Calculated properties

crystal; symmetry; functional; superconducting critical temperature Tc (anisotropic Migdal–Eliashberg) [K]; lab value
Ti₂PH₂; P-3m1; anisotropic Eliashberg theory in PBEsol; 0.0; -
PdAsSe; P2₁3; anisotropic Eliashberg theory in PBEsol; 0.9; -
shandite-type Pb₂Rh₃Se₂; -; anisotropic Eliashberg theory in PBEsol; 0.6; -
RhScSb; F-43m; anisotropic Eliashberg theory in PBEsol; 0.5; -
Ga₂Ru₂LaB; P4/mmm; anisotropic Eliashberg theory in PBEsol; 0.0; -
InNi₃N; Pm-3m; anisotropic Eliashberg theory in PBEsol; 0.2; -
Rh₂BaP₂; I4/mmm; anisotropic Eliashberg theory in PBEsol; 1.4; superconducting temperature = 1 K (by resistivity and heat capacity, on single crystals)
ThOs2; Fd-3m; anisotropic Eliashberg theory in PBEsol; 4.2; -
Rh₃TiH; Pm-3m; anisotropic Eliashberg theory in PBEsol; 0.0; -
CuNb₃TiGe; C2; anisotropic Eliashberg theory in PBEsol; 0.4; -
Re2BeSi; P4mm; anisotropic Eliashberg theory in PBEsol; 0.0; -
Ga₅CoLu; P4/mmm; anisotropic Eliashberg theory in PBEsol; 0.0; -